{"compound": "Fe2CoPd", "space_group": "Pmmm", "method": "r2SCAN meta-GGA", "total magnetic moment per atom [μB/atom]": 2.01}
{"compound": "AlB2-type chromium diboride", "space_group": "#191", "expt.": "ordered moment = 0.5 μB (hexagonal C32 (AlB2-type), single crystal, for Cr, neutron scattering)", "method": "RPBE", "electronic DOS in a window of about ±0.2 eV centered on the Fermi energy [states/eV per atom]": 0.882, "average band velocity magnitude at E_F [10⁵ m/s]": 2.568, "spin polarisation near the Fermi level [%]": 58.11, "highest spin magnetic moment among all atomic sites [μB]": 0.833}
{"compound": "TlAlO2", "space_group": "Fd-3m", "system": "on the lattice of CsAlO2", "method": "RPBE", "calculated band gap E_g [eV]": 2.26}
{"compound": "PbGeTi2O6", "space_group": "P4/mmm", "method": "DFT-LDA", "remark": "doubtful", "effective mass of electrons [m0]": 0.63}
{"compound": "BaCdSn2", "space_group": "Amm2", "method": "DFT (PBE)", "remark": "doubtful", "average band velocity magnitude at E_F [10⁵ m/s]": 6.024}
{"compound": "Al₂CoNi", "space_group": "#6", "system": "(001) biaxial strain, ε = -0.8%", "method": "DFT (PBEsol)", "volume [Å^3/atom]": 11.9}
{"compound": "AgAl5S8", "space_group": "F-43m", "system": "on the lattice of AgAl5Se8", "method": "optB88-vdW", "calculated E_g^dir [eV]": 0.780}
{"compound": "Cs4SeS4", "space_group": "P-43m", "method": "PET-MAD-S 1.6 (machine-learned potential)", "Hill shear modulus [GPa]": 7.61, "Young's modulus E in the Hill approximation [GPa]": 19.54, "elastic stiffness coefficient c11 [GPa]": 27.84, "elastic stiffness coefficient c12 [GPa]": 8.74, "elastic stiffness coefficient c44 [GPa]": 6.53, "isotropic Poisson ratio (VRH)": 0.284}
{"compound": "Ba₂MoNiSe₆", "space_group": "#225", "method": "DFT (PBE)", "calculated band gap E_g [eV]": 0.00}
{"compound": "Ge₂PbSi", "space_group": "#25", "method": "r2SCAN meta-GGA", "remark": "doubtful", "electronic DOS in a window of about ±0.2 eV centered on the Fermi energy [states/eV per atom]": 0.044}
{"compound": "Li2CaGeO4", "space_group": "I-42m", "system": "-0.5% biaxial strain in the (001) plane", "expt.": "unstrained Li2CaGeO4 (I-42m): volume = 10.89 Å³/atom (diffraction)", "method": "PW91", "volume [Å^3/atom]": 11.2}
{"compound": "zinc-blende copper(I) bromide", "expt.": "density = 5.05 g/cm³, a = 5.691 Å (sphalerite, 298 K)", "method": "DFT (PBE)", "D_calc [g/cc]": 5.029, "mean nearest-neighbour distance [Å]": 2.487, "unit cell dimension a [Å]": 5.743, "average of the 4 shortest interatomic distances from the Br site [Å]": 2.487}